Computed values

According to SevenNet-l3i5 (machine-learned potential), Mg$_{4}$AsCl$_{5}$ (P-62m) has a second-order elastic constant C$_{44}$ of 17.30 GPa, a ν$_{VRH}$ of 0.352, a longitudinal acoustic velocity (polycrystalline average) of 4.861 km s⁻¹, a transverse sound velocity v$_{t}$ of the polycrystalline aggregate of 2.324 km s⁻¹ and a θ$_{D}$ from the mean sound velocity of 263.9 K.
According to RPBE, ZrTi7N4 (Amm2) (-2% uniaxial strain along [001]) has a N(E) within ~0.4 eV of E$_{F}$ of 0.541 states/eV per atom, a strain-induced change in total energy of 5.558 meV atom⁻¹ and a uniaxial stress σ (positive in tension) of -6.997 GPa.
At the r²SCAN level, GeSiO4 (Cmmm) (at 6 GPa) shows an a of 6.000 Å, a length of lattice vector b of 6.060 Å, a c of 2.764 Å, a density ρ of 5.443 g/cm^3 and a mean NN distance of 1.791 Å.
At the AM05 level, H$_{2}$HgSiO$_{4}$ (Pm) shows a calculated bandgap energy of 0.83 eV.
At the GGA-PBE level, CoPt2Si6 (Immm) shows a N(E) within ~0.2 eV of E$_{F}$ of 0.180 states/eV per atom.
In experiments on unstrained LuBi2O4Cl (P4/mmm), the volume is 16.18 Å³/atom (diffraction). At the PBEsol+D3 level, LuBi$_{2}$O$_{4}$Cl (P4/mmm) (-1% (001) biaxial strain) shows a volume of 15.5 Å3/atom.
At the PET-MAD-S 1.6+D3(BJ) (machine-learned potential) level, Ga$_{4}$TeSe$_{2}$S (P3m1) (-3.6% (0001) biaxial strain) shows a strain-induced change in total energy of 25.58 meV atom⁻¹ and a mean in-plane stress (negative in compression) of -4.814 GPa.
As measured, Ge (Fd-3m) has a volume of 22.64 Å³/atom (298 K, diffraction). At the GFN1-xTB (tight binding) level, 4H-Ge (P63/mmc) shows a volume of 24.4 Å3/atom.
According to SCAN, a sheet of Sn2SSe (-1.2% uniaxial strain along a shortest lattice vector) has a calculated bandgap energy of 1.25 eV.
At the r2SCAN+D3(BJ) level, Zn2Si2Se3Te3 (Cm) shows a N(E) within ~0.2 eV of E$_{F}$ of 0.250 states/eV per atom.
According to r²SCAN, Fe$_{5}$CoPtCu (P4/mmm) (remark: doubtful: it includes the strain energy of another functional's geometry) has a formation energy of -0.05 eV/atom.
According to GGA-PBE, Na$_{2}$BaMgP$_{2}$O$_{8}$ (P-3) (biaxially strained by -2.25% in the (0001) plane, cell otherwise fixed) has a mean NN distance of 1.784 Å, a minimum first-shell distance around O of 1.537 Å and a longest O–X distance (X = first-shell neighbor) of 1.553 Å.
According to GGA-PBEsol, Ba$_{2}$CuS$_{3}$ (P-6) (P = 6 GPa) (remark: doubtful: the average over energy may be far from the value at the Fermi level itself, and can even change the other way) has a N(E) within ~0.2 eV of E$_{F}$ of 0.927 states/eV per atom.
According to GGA-PBE, WReO6 (P4/mmm) has a volume of 13.8 Å3/atom.
At the optB86b-vdW level, HfV$_{4}$S$_{5}$Se$_{5}$ (P3m1) (P = 1 GPa) shows a N(E) within ~0.4 eV of E$_{F}$ of 0.629 states/eV per atom, a spin polarization near the Fermi level of 18.52 % and a largest atomic spin magnetic moment of 0.823 μ_B.
According to GGA-PBEsol, BaVO2S (Pmm2) (+2.25% uniaxial strain along [010]) has an a of 3.713 Å, a length of lattice vector b of 4.593 Å, a c of 4.969 Å, a density ρ of 4.944 g/cm^3, a mean NN distance of 2.134 Å and a minimum first-shell distance around S of 2.365 Å.
According to GGA-PBEsol, CsHClF (Ima2) (remark: doubtful) has a minimum first-shell distance around F of 1.029 Å and a longest F–X distance (X = first-shell neighbor) of 1.029 Å.
According to GGA-PBE, CdZn$_{7}$S$_{8}$ (P3m1) (shear strain of +3.6% between the [0001] and [1-100] directions) has a mean NN distance of 2.365 Å, a minimum first-shell distance around Cd of 2.492 Å and a longest Cd–X distance (X = first-shell neighbor) of 2.551 Å.
According to r²SCAN, GeCO$_{4}$ (F-43m) has a formation energy of -1.05 eV/atom.
According to r²SCAN, ZrMo3N4 (P-3m1) (at 12 GPa) has a volume of 10.1 Å3/atom.
According to GGA-PBE, Cd$_{2}$SSe (Cm) (-0.5% (100) biaxial strain) has a longest Se–X distance (X = first-shell neighbor) of 2.669 Å and an out-of-plane strain ε$_{⊥}$ for the (100) orientation of 0.571 %.
According to PBE+U, Tl$_{3}$Cr$_{2}$SbO$_{6}$ (C2/m) has an a of 5.473 Å, a length of lattice vector b of 9.473 Å, a c of 7.748 Å and a conventional unit cell angle β of 103.6 deg.
When unstrained TiFeO3 (R-3) is measured, the ordered moment is 4 μB (for Fe, approximate, neutron diffraction). According to GGA-PBEsol, lithium niobate-type TiFeO$_{3}$ (biaxially strained by +2.25% in the (0001) plane, cell otherwise fixed) has a largest atomic spin magnetic moment of 3.622 μ_B, a strain-induced change in total energy of 14.45 meV atom⁻¹ and a mean in-plane stress (negative in compression) of 10.04 GPa.
According to PET-OMat-S (machine-learned potential), FeCo$_{2}$NiB$_{4}$ (Pm) has a volume of 7.8 Å3/atom.
According to PBEsol+U, CaCo$_{2}$O$_{4}$ (Fd-3m) has a calculated bandgap energy of 2.32 eV.
At the GGA-PBEsol level, RbKNb$_{2}$O$_{6}$ (P4/mmm) (uniaxial [001] strain of +0.8%) shows a volume of 12.9 Å3/atom.
At the GGA-PBEsol level, Li$_{5}$AsO (F-43m) shows a density ρ of 1.992 g/cm^3, a mean NN distance of 2.069 Å, an a of 7.483 Å and a mean As-site bond distance (CN = 16) of 3.132 Å.
At the PET-MAD-S 1.6 (machine-learned potential) level, wurtzite GaSb (P63mc) shows a volume of 28.9 Å3/atom.
At the LDA level, Cd3MgZn2O6 (P31m) shows a formation energy of -1.67 eV/atom.
At the GGA-PBEsol level, In$_{2}$GaAlO$_{6}$ (P-6m2) (+1.2% (0001) biaxial strain) shows a calculated bandgap energy of 1.69 eV.
Experiment gives WN (P-6m2) a volume of 10.23 Å³/atom (diffraction). At the GGA-PBEsol level, tungsten mononitride (WN) (P6$_{3}$/mmc) shows a volume of 10.0 Å3/atom.
At the GGA-PBE level, Na2PtO2 (Immm) (-2.4% biaxial strain in the (001) plane) shows an electron effective mass of 0.84 m_e.